DFT results

compound & symmetry & case & lab value & theory & remark & EA [eV] \\
\hline
rhombohedral Sb$_{2}$SeTe$_{2}$ & No. 160 & 2D slab, 1L & - & LDA & doubtful & 4.32 \\
orthorhombic GeSe & - & 2D slab, 1L & GeSe (Pnma): electron affinity 4.27 eV (ionisation energy less the band gap) & rev-vdW-DF2 & - & 3.55 \\
cubic CsKS (110) surface & No. 216 & slab thickness = 13.7 Å & - & PBE+D3(BJ) & - & 1.48 \\
CaCd2P2 & P-3m1 & (11-20) surface, 6.5 Å film & - & GGA-PBE & - & 4.03 \\
stishovite (SiO2) & P42/mnm & (100) surface, 16.9 Å film & SiO2 (amorphous): electron affinity 0.9 eV (300 K, approximate) & revPBE+D3(BJ) & - & 3.71 \\
t-BaSnF4 & - & two-dimensional structure, layer count 2 & - & PBE+D3 & - & 2.06 \\
Ge4SeS3 & - & sheet & - & HSE & - & 2.93 \\
rhombohedral InAlAsBi (11-20) surface & No. 160 & slab thickness = 20.1 Å & - & RPBE & - & 3.98 \\
BP & - & slab model of the (110) surface, approx. thickness 10 Å, As instead of the outermost P & - & HSE06@PBE & - & 4.32 \\
trigonal K$_{2}$O (0001) surface & No. 147 & slab thickness = 9.1 Å & - & GGA-PBE & - & 1.38 \\
trigonal Ga$_{2}$AlP$_{2}$As (11-20) surface & No. 156 & slab thickness = 7.8 Å & - & HSE06@PBE & - & 3.94 \\
ordered AlSe$_{0.5}$S$_{0.5}$ & - & 2D slab & - & HSE & doubtful & 3.23 \\
rocksalt MgS (001) surface & No. 225 & slab thickness = 10.4 Å & - & HSE06@PBE & - & 2.22 \\
2H-WSSe & No. 186 & 2D slab, 1L & - & GGA-PBE & doubtful & 3.34 \\
Mg3H2Cl4 & - & (100) film, about 7 Å thick (on the ordered crystal's own axes), with I for the outermost Cl & - & SCAN & - & 3.03 \\
BiSbSTe$_{2}$ & - & 2D slab & - & HSE06@PBE & - & 4.22 \\